DFT-PBE gives spinel mercury chromium sulfide (remark: without LO-TO splitting) a top zone-centre optical mode of 360 cm⁻¹.
PBE0 gives rock-salt chromium nitride (remark: without LO-TO splitting) a top zone-centre optical mode of 417 cm⁻¹. Experiment gives CrN (Fm-3m) a highest zone-centre phonon of 403 cm⁻¹ (film, 300 K, far-infrared ellipsometry).
r2SCAN+D4 gives CsCl-type TlI (space group Pm-3m) (remark: without LO-TO splitting) a top zone-centre optical mode of 25 cm⁻¹. As measured, it has a zone-centre TO phonon of 52 cm⁻¹ (CsCl type).
optB86b-vdW predicts that scheelite-type BaWO4 (space group I41/a) (remark: without LO-TO splitting) has a top zone-centre optical mode of 913 cm⁻¹. Experiment gives it a highest zone-centre phonon of 926 cm⁻¹ (scheelite, single crystal, 300 K, Raman scattering).
revPBE+D3 gives orthorhombic terbium manganite (remark: without LO-TO splitting) a top zone-centre optical mode of 625 cm⁻¹. As measured, it has a highest zone-centre phonon of 644.4 cm⁻¹ (orthorhombic perovskite, single crystal, 300 K, far-infrared reflectivity).
revPBE+D3 gives magnesium ferrite (MgFe2O4) (space group Imma, #74) (remark: D3 may have made this false; without LO-TO splitting) a top zone-centre optical mode of 629 cm⁻¹.
PBEsol, harmonic, on the crystal relaxed again in that gives titanium nitride (TiN) (remark: without LO-TO splitting) a top zone-centre optical mode of 535 cm⁻¹.
r2SCAN-L gives platinum diselenide (PtSe2) (space group P-3m1, #164) (remark: without LO-TO splitting) a top zone-centre optical mode of 222 cm⁻¹.
B3LYP predicts that rutile MnF2 (space group P42/mnm) (remark: without LO-TO splitting) has a top zone-centre optical mode of 463 cm⁻¹. In the lab, MnF2 (P42/mnm) shows a highest zone-centre phonon of 480.5 cm⁻¹ (rutile, antiferromagnetic, 5 K, Raman scattering).
vdW-DF3-opt2 predicts that cadmium chloride (CdCl2) (space group R-3m, #166) (remark: without LO-TO splitting) has a top zone-centre optical mode of 224 cm⁻¹.
DFT-PBE gives 3R-copper gallium oxide (remark: without LO-TO splitting) a top zone-centre optical mode of 676 cm⁻¹. Measurements on it find a highest zone-centre phonon of 729 cm⁻¹ (rhombohedral delafossite, Raman spectroscopy).
LAK predicts that Sn4As3 (space group R-3m, #166) (remark: without LO-TO splitting) has a top zone-centre optical mode of 173 cm⁻¹. Measurements on Sn4As3 (R3m) find a highest zone-centre phonon of 178 cm⁻¹ (single crystal, polarized Raman).
HSE06+D3 predicts that skutterudite cobalt triarsenide (remark: without LO-TO splitting) has a top zone-centre optical mode of 363 cm⁻¹.
vdW-DF2 gives cubic strontium fluoride (space group Fm-3m, #225) (remark: without LO-TO splitting) a top zone-centre optical mode of 278 cm⁻¹. In experiments on it, the highest zone-centre phonon is 383 cm⁻¹ (fluorite, 300 K).
PBE+D3 gives Ba2CuTeO6 (space group C2/m) (remark: without LO-TO splitting) a top zone-centre optical mode of 643 cm⁻¹.
DFT-PBEsol predicts that 2H-WSe2 (space group P63/mmc) (remark: without LO-TO splitting) has a top zone-centre optical mode of 306 cm⁻¹. Measurements on it find a highest zone-centre phonon of 310 cm⁻¹ (resonant Raman scattering).
RPBE gives α-KHF2 (space group I4/mcm) (remark: without LO-TO splitting) a top zone-centre optical mode of 1322 cm⁻¹. Experiment gives KHF2 (I4/mcm) a highest zone-centre phonon of 1450 cm⁻¹ (infrared absorption between 90 and 293 K).
vdW-DF3-opt2 gives dicopper tin trisulfide (Cu2SnS3) (space group Cc, #9) (remark: without LO-TO splitting) a top zone-centre optical mode of 336 cm⁻¹.
BLYP gives wurtzite cadmium selenide (remark: without LO-TO splitting) a top zone-centre optical mode of 162 cm⁻¹.
PBE+D3 gives rock-salt europium selenide (space group Fm-3m, #225) (remark: without LO-TO splitting) a top zone-centre optical mode of 148 cm⁻¹. When it is measured, the zone-centre TO phonon is 134 cm⁻¹ (cubic, 2 K, IR measurement).
B3LYP gives Nb2AlC MAX phase (space group P63/mmc) (remark: without LO-TO splitting) a top zone-centre optical mode of 626 cm⁻¹.
r2SCAN0 predicts that chalcopyrite copper gallium sulfide (space group I-42d, #122) (remark: without LO-TO splitting) has a top zone-centre optical mode of 377 cm⁻¹. Experimentally, it has a highest zone-centre phonon of 372 cm⁻¹ (chalcopyrite, Raman spectroscopy).
PET-MAD, harmonic, on a structure that the potential relaxed and DFT didn't predicts that silicon (Si) (remark: without LO-TO splitting) has a top zone-centre optical mode of 510 cm⁻¹. Experiment gives it a highest zone-centre phonon of 520 cm⁻¹ (Raman scattering).
revPBE gives rock-salt RbF (space group Fm-3m) (remark: without LO-TO splitting) a top zone-centre optical mode of 110 cm⁻¹. Experiment gives it a highest zone-centre phonon of 156 cm⁻¹ (far-infrared reflection).